Computed values

In2AlPAs2 (Imm2, orthorhombic)
functional: HSE06@PBE
calculated direct band gap: 1.256 eV

HfZrNb3CN4 (Imm2, orthorhombic), -3% (001) biaxial strain
functional: DFT (PBE)
a: 3.084 angstrom
b: 4.330 angstrom
cell parameter along the c axis: 16.56 angstrom
ρ: 9.256 g cm⁻³
mean nearest-neighbour distance: 2.169 angstrom
minimum distance from C to its nearest neighbors: 2.165 angstrom

Zr4MoN5 (R-3m, rhombohedral)
functional: MACE-MPA-0 (machine-learned potential)
formation energy: -1.4 eV/atom

In3PAsSb (Cm, monoclinic), -2.4% (001) biaxial strain
functional: DFT (PBE)
longest center-to-vertex distance in the P coordination polyhedron: 2.612 angstrom
lattice strain Δd/d_0 of the (001) planes: 2.136 %

HfZrO4 (Pc, monoclinic), -0.5% (010) biaxial strain
functional: r2SCAN meta-GGA
longest center-to-vertex distance in the Zr coordination polyhedron: 2.254 angstrom
lattice strain Δd/d_0 of the (010) planes: 0.400 %

Zr2CuSe4 (Fd-3m, cubic), -0.5% (110) biaxial strain
functional: DFT (PBEsol)
ρ: 5.966 g cm⁻³
mean nearest-neighbour distance: 2.442 angstrom
minimum distance from Se to its nearest neighbors: 2.344 angstrom
longest center-to-vertex distance in the Se coordination polyhedron: 2.345 angstrom
lattice strain Δd/d_0 of the (110) planes: 0.612 %

CHfSiO6 (P1)
functional: HSE06@PBE
calculated direct band gap: 6.795 eV

SrGa2Al2 (Imm2, orthorhombic)
functional: DFT-LDA
electronic DOS in a window of about ±0.2 eV centered on the Fermi energy: 0.240 states/eV per atom

TaSn4S10 (P-3m1, trigonal), uniaxial [1-100] strain of +0.8%
functional: rVV10
electronic DOS in a window of about ±0.4 eV centered on the Fermi energy: 0.178 states/eV per atom
strain energy per atom: 0.531 meV per atom
applied uniaxial stress (σ > 0 for tension): 0.886 GPa

CeHfN2 (P4/mmm, tetragonal)
functional: DFT (PBEsol)
electronic DOS in a window of about ±0.2 eV centered on the Fermi energy: 0.692 states/eV per atom
average Fermi velocity: 4.110 10⁵ m/s

Ta2VN3 (P-6, hexagonal)
functional: DFT (PBEsol)
formation energy: -1.3 eV/atom

Ga6AsSb5 (Cm, monoclinic), shear strain of +1.5% between the [001] and [010] directions
functional: DFT (PBE)
calculated bandgap: 0.0 eV

CaZrRh2In10 (Pmmm, orthorhombic), uniaxial [001] strain of -3.6%
functional: optB88-vdW
cell volume per atom: 23 Å3/atom

GaAl2As3 (P3m1, trigonal), uniaxial [1-100] strain of -1.6%
functional: MS2
directionally averaged hole effective mass (harmonic mean): 0.215 m₀
strain energy per atom: 2.205 meV per atom
applied uniaxial stress (σ > 0 for tension): -1.886 GPa

Ru2GeSi (P4/mmm, tetragonal), +2% (110) biaxial strain
functional: DFT (PBE)
calculated bandgap: 0.0 eV
observed: unstrained RuSi0.5Ge0.5 (alloy, P213): band gap 0.2 eV (electrical transport)

RuCo2NiSi8 (P4/mmm, tetragonal)
functional: SCAN
electronic DOS in a window of about ±0.4 eV centered on the Fermi energy: 0.312 states/eV per atom

LiMnAs (P4/nmm, tetragonal), +1% (001) biaxial strain, out-of-plane dimension fixed
functional: DFT-LDA
total magnetic moment per atom: 0.0 μB per atom

HfW3C2N2 (Pmm2)
functional: DFT (PBEsol)
electronic DOS in a window of about ±0.2 eV centered on the Fermi energy: 0.448 states/eV per atom

Cu2InScO4 (P-3m1)
functional: DFT (PBE)
formation energy: -1.8 eV/atom

delta-AuSn (P63/mmc), +3% biaxial strain in the (10-10) plane
functional: PET-OMat-S (machine-learned potential)
cell volume per atom: 24 Å3/atom
observed: unstrained AuSn (P63/mmc): volume 22.35 Å³/atom (diffraction)

GaYN2 (P-6m2, hexagonal)
functional: DFT (PBEsol)
cell volume per atom: 14 Å3/atom

InAl2N3 (Cmc21, orthorhombic), uniaxial [001] strain of +0.75%
functional: r2SCAN meta-GGA
electron band mass: 0.26 m₀

epsilon-Ti2N (P42/mnm), -0.8% biaxial strain in the (001) plane
functional: r2SCAN meta-GGA
a: 4.903 angstrom
cell parameter along the c axis: 3.040 angstrom
ρ: 4.987 g cm⁻³
mean nearest-neighbour distance: 2.056 angstrom
minimum distance from Ti to its nearest neighbors: 2.056 angstrom
longest center-to-vertex distance in the Ti coordination polyhedron: 2.074 angstrom
observed: unstrained Ti2N (P42/mnm): density 4.91 g/cm³ (X-ray density); unstrained Ti2N (rutile, P42/mnm): a = 4.945, c = 3.034 Å

TaNb3As2Sb2 (Cm)
functional: DFT (PBE)
remark: doubtful: it includes the strain energy of another functional's geometry
formation energy: -0.4 eV/atom